Crystal, Space group, Case, Functional, Remark, Calculated band gap [eV], experiment
beta-molybdenum disilicide, "P6₂22, #180", -, HSE06, -, 0.54, -
Bi₂Te, "P3̄m1, #164", -, HSE06, -, 0.00, -
β-gallium(III) selenide, "Cc, #9", -, DD-RSH-CAM with spin-orbit coupling, -, 2.47, "band gap = 1.96 eV (β, 300 K, indirect, electroabsorption)"
Zn₂AsN₃, "Cmc2₁, #36", -, DD-RSH-CAM with spin-orbit coupling, -, 3.48, -
LaYO2(O2), Cm, -, r2SCAN, -, 4.11, -
Sr₂V₃O₉, "Cc, #9", -, HSE06, -, 3.13, -
chalcopyrite-type LiPN₂, -, -, HSE06+D3, -, 5.10, -
NdBi₂O₄Cl, "P4/mmm, #123", -, HSE06, 4f levels left out, 2.28, -
CuZn2GaTe4, I-42m, -, DD-r2SCANH with spin-orbit coupling, -, 1.51, -
Fe₁₃Ga₃, "Pm3̄m, #221", -, r2SCAN, -, 0.00, -
CrB-type HfAl, -, -, r2SCAN, -, 0.00, -
calcium-ferrite-type CaGa2O4, Pnma, -, HSE06, -, 5.12, -
La₃N₂S, "P3̄m1, #164", -, r2SCAN, -, 0.00, -
AgMgGaSe3, I-42d, -, an optimally tuned hybrid with spin-orbit coupling, -, 2.45, -
LiVCl4, C2/m, -, HSE06, -, 2.76, -
AlVO4, Cmcm, -, HSE06, -, 4.75, -
lithium iodate, "P6₃, #173", -, r2SCAN+U, -, 4.26, band gap = 4.37 eV (room-temperature experimental gap)
Ga₂Si₂O₇, "C2/c, #15", -, r2SCAN+rVV10, -, 4.79, -
V₆RhCu, "Pm3̄, #200", -, r2SCAN, -, 0.00, -
CsTe2O6, R-3m, -, r2SCAN, -, 1.02, "band gap = 1.36 eV (powder, diffuse reflectance)"
ZnBeSi₂N₄, "Pc, #7", start: r²SCAN, GW (G0W0@r2SCAN), -, 6.55, -
palmierite-type strontium orthovanadate, -, -, HSE06, -, 5.40, "band gap = 3.75 eV (powder, UV-vis diffuse reflectance)"
Cd2V2O7, C2/m, -, r2SCANh, -, 3.76, -
ordered BaSe₀.₇₅S₀.₂₅, "I4/mmm, #139", -, G0W0 with spin-orbit coupling, -, 3.51, -
Ho₂Ni₂Al, "Immm, #71", -, r2SCAN, 4f levels left out, 0.00, -
Cd₃BeS₄, "I4̄2m, #121", -, HSE06, -, 2.71, -
Ag₂CdGeO₄, "Pmn2₁, #31", -, HSE06, -, 1.42, -
Sc3GaO6, R-3, -, HSE06, -, 6.27, -
potassium tetraperoxotantalate, "I4̄2m, #121", -, HSE06, -, 5.46, -
Ho₃NTe₃, "Pnma, #62", -, HSE06, 4f levels left out, 0.94, -
telluronevskite (Bi₃TeSe₂), "P3̄m1, #164", -, r2SCAN+rVV10, -, 0.00, -
MgGaF₅, "P1̄, #2", -, r2SCAN0, -, 9.51, -